{"formula": "Mg10TlAl", "sg": "C2", "xc": "revTPSS", "near-Fermi-level density of states (DOS, window half-width ≈ 0.4 eV) [states/eV per atom]": 0.395}
{"formula": "1T-HfS2", "case": "+1.5% biaxial strain parallel to (0001)", "xc": "DFT (PBE)", "m_h* (harmonic average over directions) [m_e]": 0.656}
{"formula": "CaSn2CdO4", "sg": "Pm", "xc": "MACE-MPA-0 (machine-learned potential)", "wavenumber of the lowest-lying optical phonon at the Brillouin zone centre (negative if imaginary) [cm⁻¹]": 53.36}
{"formula": "Bi2Se3O10", "sg": "C2/c", "case": "-1.2% biaxial strain parallel to (001)", "xc": "DFT (PBE)", "energy difference ΔE with respect to the unstrained lattice [meV atom⁻¹]": 1.131, "mean in-plane stress σ_∥ (positive = tensile) [GPa]": -0.639}
{"formula": "cubic PbCsBr3", "case": "+0.8% uniaxial strain parallel to [111]", "xc": "DFT (PBEsol)", "electron effective mass [m_e]": 0.19}
{"formula": "elpasolite InKCs2F6", "case": "+4.5% shear, axes [110] and [001]", "xc": "DFT (PBE)", "energy difference ΔE with respect to the unstrained lattice [meV atom⁻¹]": 1.540, "tangential stress [GPa]": 0.511}
{"formula": "GaSc2YN4", "sg": "R-3m", "xc": "MACE-MPA-0 (machine-learned potential)", "modulus of rigidity (Hill average) [GPa]": 97.48, "Young's modulus (Voigt–Reuss–Hill average) [GPa]": 247.6, "stiffness matrix element C11 [GPa]": 326.4, "stiffness matrix element C12 [GPa]": 117.2, "stiffness matrix element C13 [GPa]": 91.71, "stiffness matrix element C33 [GPa]": 362.3}
{"formula": "GaTa2Sc2As", "sg": "F222", "case": "+1.6% biaxial strain parallel to (010)", "xc": "DFT-LDA", "remark": "doubtful", "near-Fermi-level density of states (DOS, window half-width ≈ 0.2 eV) [states/eV per atom]": 0.422}
{"formula": "In2GaAlP4", "sg": "R3m", "case": "+2.4% uniaxial strain along [11-20], other dimensions held", "xc": "GFN1-xTB (tight binding)", "energy difference ΔE with respect to the unstrained lattice [meV atom⁻¹]": 4.655, "tension-positive uniaxial stress [GPa]": 2.573}
{"formula": "Ba2InSbTe5", "sg": "Cmc21", "xc": "MACE-MPA-0 (machine-learned potential)", "E_form [eV/atom]": -1.0}
{"formula": "TlI", "sg": "Fm-3m", "xc": "r2SCAN+SOC", "remark": "doubtful: it includes the strain energy of another functional's geometry", "total energy with respect to the Cmcm structure [meV atom⁻¹]": -1.99}
{"formula": "Co2MgO3", "sg": "P3m1", "case": "under 16 GPa", "xc": "RPBE", "remark": "doubtful", "near-Fermi-level density of states (DOS, window half-width ≈ 0.2 eV) [states/eV per atom]": 0.662, "spin polarization near the Fermi level [%]": -7.16}
{"formula": "MoWSe3Te", "sg": "P3m1", "case": "-2.4% biaxial strain parallel to (0001)", "xc": "PET-OMAD-S+D3(BJ) (machine-learned potential)", "energy difference ΔE with respect to the unstrained lattice [meV atom⁻¹]": 16.51, "mean in-plane stress σ_∥ (positive = tensile) [GPa]": -5.765}
{"formula": "RuOsAs4", "sg": "P2/m", "xc": "DFT (PBE)", "remark": "without LO-TO splitting", "ω_max(Γ) [cm⁻¹]": 302}
{"formula": "MoWO6", "sg": "P21", "case": "(001) biaxial strain, ε_∥ = +2%, ε_⊥ = 0", "xc": "DFT (PBE)", "computed band gap [eV]": 1.3}
{"formula": "HfGeSi2O8", "sg": "P2", "xc": "SevenNet-l3i5 (machine-learned potential)", "mean atomic volume [Å^3/atom]": 11}
{"formula": "AlB2-type TaB2", "sg": "P6/mmm", "case": "+1.5% biaxial strain in the (0001) plane", "xc": "DFT (PBEsol)", "wavenumber of the lowest-lying optical phonon at the Brillouin zone centre (negative if imaginary) [cm⁻¹]": 397.8}
{"formula": "anatase TiO2", "sg": "I41/amd", "xc": "hybrid DFT (HSE06)", "computed band gap [eV]": 3.7, "observed": "band gap 3.2 eV (anatase)"}
{"formula": "TiMg14Li", "sg": "Amm2", "xc": "PET-OMat-S (machine-learned potential)", "mean atomic volume [Å^3/atom]": 22}
{"formula": "VTaN2", "sg": "P-6", "case": "under uniaxial strain of +1.5% in the [1-100] direction, other dimensions fixed", "xc": "SevenNet-0 (machine-learned potential)", "energy difference ΔE with respect to the unstrained lattice [meV atom⁻¹]": 1.904, "tension-positive uniaxial stress [GPa]": 3.809}
{"formula": "L12 Co3Nb", "sg": "Pm-3m", "case": "under 7.5 GPa", "xc": "optB88-vdW", "bulk modulus B_0 [GPa]": 273}
{"formula": "β-Si3N4", "sg": "P63/m", "xc": "rSCAN", "computed min. direct gap [eV]": 5.214, "observed": "Si3N4 (c (cubic), Fd-3m): band gap 4.8 eV"}
{"formula": "Sn8CuCo", "sg": "C222", "xc": "optB86b-vdW", "near-Fermi-level density of states (DOS, window half-width ≈ 0.2 eV) [states/eV per atom]": 0.501}
{"formula": "SnSi5C6", "sg": "P3m1", "xc": "GFN1-xTB (tight binding)", "electron effective mass [m_e]": 0.74}
{"formula": "lithium niobite (NbLiO2)", "case": "+0.5% biaxial strain parallel to (11-20)", "xc": "PET-OMat-S (machine-learned potential)", "mean atomic volume [Å^3/atom]": 10, "observed": "unstrained NbLiO2 (P63/mmc): volume 9.66 Å³/atom (diffraction)"}
{"formula": "ReMo3S8", "sg": "P-6m2", "xc": "PBE+D3(BJ)", "near-Fermi-level density of states (DOS, window half-width ≈ 0.4 eV) [states/eV per atom]": 0.258}
{"formula": "Cs2PtI6", "sg": "Fm-3m", "case": "-1.2% biaxial strain in the (001) plane", "xc": "SevenNet-l3i5+D3(BJ) (machine-learned potential)", "energy difference ΔE with respect to the unstrained lattice [meV atom⁻¹]": 0.497, "mean in-plane stress σ_∥ (positive = tensile) [GPa]": -0.171}
{"formula": "WTaTe4", "case": "atomically thin sheet", "xc": "DFT-LDA", "work function Φ [eV]": 5.2}
{"formula": "GeSi7C8", "sg": "R3m", "case": "-2% uniaxial strain parallel to [0001]", "xc": "PET-OMat-S+D3(BJ) (machine-learned potential)", "energy difference ΔE with respect to the unstrained lattice [meV atom⁻¹]": 7.219, "tension-positive uniaxial stress [GPa]": -10.94}
{"formula": "HfZr2TiO8", "sg": "Cmm2", "case": "+0.8% biaxial strain in the (001) plane", "xc": "DFT (PBE)", "mean atomic volume [Å^3/atom]": 12}
{"formula": "Al3Ag", "sg": "P4/mmm", "xc": "DFT (PBE)", "c-axis resistivity–mean free path product [10⁻¹⁶ Ω m²]": 10.35}
{"formula": "Al4LuNa", "sg": "Pm", "xc": "DFT (PBEsol)", "Lu-site bond length averaged over the 14 nearest neighbours [Å]": 3.183}